First-principles data

Calculations on Sr3In2O6 in I4/mmm (in the unit cell of Sr3Ga2O6) with HSE06 yield a computed E_g of 2.80 eV.

Calculations on ZrBiSe in Immm with optB88-vdW yield a DOS within ~0.2 eV of E_F of 0.254 states/eV per atom.

Calculations on Ca6SnSe2S6 in Fm-3m with rev-vdW-DF2 yield a formation energy per atom of -1.89 eV atom⁻¹.

Calculations on H2HgNCl in Pmma (-1% [010] uniaxial strain) with rVV10 yield a min. optical phonon freq. at Γ (imag. as negative) of 42.81 cm-1.

Calculations on LaRu2Ga3 in P6/mmm with PBEsol yield a min. optical phonon freq. at Γ (imag. as negative) of 94.85 cm-1, a phonon contribution to the basal-plane electrical resistivity at 300 K of 63.26 μΩ-cm, a c-axis ρ_e-ph at 300 K of 22.75 μΩ-cm, a dimensionless electron–phonon coupling λ_el-ph of 0.558 and a mean free path of electrons at 300 K of 4.524 nm.

Calculations on Hg2Zn4TeSSe4 in C2 with PBEsol (remark: without LO-TO splitting) yield a maximum zone-center phonon frequency (no LO-TO splitting) of 291 cm-1.

Calculations on Ba2MgAu in P4/mmm with AM05 yield a DOS within ~0.2 eV of E_F of 0.977 states/eV per atom and a mean magnitude of the group velocity on the Fermi surface of 4.100 10⁵ m/s.

With MACE-MPA-0+D3(BJ) (machine-learned potential), we obtain for AlInB2PAs3 in Cm an isotropic aggregate V_S of 2.484 km/s and an elastic-constant Debye temperature T_D of 314.1 K.

With rev-vdW-DF2, we obtain for CrSi2 in Fddd a computed E_g of 0.00 eV. Measurements on CrSi2 (P6222) find a band gap of 0.35 eV.

With PBEsol, we obtain for Pb2SSe in C2/m ((001) plane strained biaxially by -3%) a computed E_g of 0.00 eV. When unstrained PbS0.5Se0.5 (alloy, Fm-3m) is measured, the band gap is 0.33 eV (300 K).

With LDA (VWN), we obtain for Gd3HfO in P-4m2 a DOS within ~0.4 eV of E_F of 1.083 states/eV per atom and a largest atomic spin magnetic moment of 6.963 μ_B.

With PBEsol, we obtain for In4AuAs5 in Imm2 a formation energy per atom of -0.06 eV atom⁻¹.

With r2SCAN+rVV10, we obtain for CuSiO3 in Pmma (-1% biaxial strain in the (001) plane) (remark: not the ground state) a largest atomic spin magnetic moment of 0.694 μ_B.

With PET-OMAD-S (machine-learned potential), we obtain for Sn3Si5Ge8 in R3m a cell volume per atom of 23.8 Å3/atom.

With SOGGA, we obtain for SrCa2Zn2 in Cmmm a cell volume per atom of 30.4 Å3/atom.

Calculations on Cd5S4Te in I-4 with PBEsol yield a min. optical phonon freq. at Γ (imag. as negative) of 48.53 cm-1.